{"formula": "GeSiW", "sg": "No. 107", "case": "substitutional Mo impurity at the W site (Mo_W), site fraction 1/9", "xc": "DFT (PBE)", "density of states within about 0.4 eV of the Fermi level [states/eV per atom]": 0.196}
{"formula": "tetragonal Si2W (0 0 1)", "case": "15.6 Å thin film", "xc": "DFT (PBE)", "density of states within about 0.2 eV of the Fermi level [states/eV per atom]": 0.353}
{"formula": "TiTaC2", "sg": "R-3m", "case": "neutral Ti vacancy, 28-atom cell, from the pure elements", "xc": "PET-OMAD-S (machine-learned potential)", "defect formation energy [eV]": 6.74}
{"formula": "A15 Cr3Si", "xc": "vdW-DF-cx", "density of states within about 0.4 eV of the Fermi level [states/eV per atom]": 0.695}
{"formula": "Li5NCl2", "sg": "R-3m", "xc": "PBE0", "theoretical widest gap near the Fermi level [eV]": 3.861, "theoretical gap between filled and empty levels [eV]": 3.861}
{"formula": "AlAs2In2P", "sg": "No. 8", "case": "substitutional Fe impurity at the Al site (Fe_Al), x_Fe = 25%", "xc": "DFT (PBEsol)", "remark": "doubtful: the moment doesn't fit the electron count, so bands are partly filled on this k-mesh", "net spin moment of the cell [μB]": 4.471, "largest spin moment on one atom [μB]": 3.107}
{"formula": "BN (1 1 0)", "sg": "No. 216", "case": "7.6 Å thin film", "xc": "rSCAN", "ionization potential [eV]": 6.90}
{"formula": "AlB2P3", "sg": "No. 36", "case": "substitutional Si impurity at the Al site (Si_Al), site fraction 1/12", "xc": "r2SCAN meta-GGA", "remark": "doubtful: it includes the strain energy of another functional's geometry", "substitution energy [eV]": 1.65}
{"formula": "MgSnN2 (magnesium tin nitride)", "sg": "No. 187", "xc": "DFT (PBE)", "lattice constant a [Å]": 3.737, "lattice constant c [Å]": 4.400}
{"formula": "Ga3InP3Sb", "sg": "No. 1", "xc": "r2SCAN meta-GGA", "mean electron mass [electron masses]": 0.11}
{"formula": "Cu2O", "sg": "Pn-3m", "case": "(111) surface, 4.9 Å film", "lab value": "bulk Cu2O (cuprite, Pn-3m): band gap 2.17 eV", "xc": "DFT-LDA", "theoretical smallest direct gap [eV]": 0.819}
{"formula": "ScInAl2O6 (scandium indium aluminum oxide)", "sg": "No. 164", "case": "(10-10) surface, 5.6 Å thin film", "xc": "DFT (PBEsol)", "surface energy [J/m²]": 1.01}
{"formula": "MgTaNbO6 (magnesium tantalum niobium oxide)", "sg": "No. 102", "case": "(1 0 0) surface, 7.2 Å thin film", "xc": "DFT (PBEsol)", "theoretical smallest direct gap [eV]": 2.583}
{"formula": "MgZnO2 (magnesium zinc oxide)", "sg": "No. 123", "lab value": "Mg0.5Zn0.5O (alloy): band gap 4.5 eV (film, metastable solid solution)", "xc": "DFT-LDA", "theoretical band gap [eV]": 1.76}
{"formula": "WSe2 (tungsten selenide)", "sg": "No. 194", "case": "substitutional Ga impurity at the W site (Ga_W), (0001)-oriented, in-plane biaxial strain of -4.5%, 1 of 8 sites doped", "xc": "PBE+D3(BJ)", "lattice constant a [Å]": 3.133, "lattice constant c [Å]": 13.40, "mean distance from the doped site to its 6 nearest neighbours [Å]": 2.626, "change in volume per atom [%]": 2.897}
{"formula": "Ti3AlC", "sg": "Pm-3m", "xc": "DFT-LDA", "density of states within about 0.4 eV of the Fermi level [states/eV per atom]": 0.691}
{"formula": "B2 YZn", "sg": "No. 221", "lab value": "volume 22.56 Å³/atom (diffraction)", "xc": "MS2", "volume [Å³ per atom]": 22.3}
{"formula": "NaCl-type IK", "case": "neutral O interstitial (O_i), supercell size: 32 atoms, chemical potential limit: K-rich", "xc": "DFT (PBEsol)", "defect formation energy [eV]": 0.41}
{"formula": "Al2AsP", "sg": "No. 160", "xc": "MACE-MPA-0 (machine-learned potential)", "energy of formation [eV per atom]": -0.55}
{"formula": "ZnIn2TeSe3", "sg": "Cm", "xc": "r2SCAN meta-GGA", "energy of formation [eV per atom]": -0.68}
{"formula": "TiCoBi intermetallic", "sg": "No. 216", "case": "(1 1 0) surface, 10.5 Å thin film", "xc": "SevenNet-l3i5 (machine-learned potential)", "surface energy [J/m²]": 1.30}
{"formula": "AlSe", "sg": "C2/m", "xc": "r2SCAN+D3(BJ)", "volume [Å³ per atom]": 26.2}
{"formula": "HfZrO4 (hafnium zirconium oxide)", "sg": "No. 11", "xc": "SevenNet-0 (machine-learned potential)", "volume [Å³ per atom]": 11.5}
{"formula": "Ag3Al4", "sg": "I4/mmm", "case": "Cd substituting for Al (next to 4 Ag and 8 Al), 1 in 20", "xc": "DFT-LDA", "remark": "doubtful: it includes the strain energy of another functional's geometry", "substitution energy [eV]": 0.37}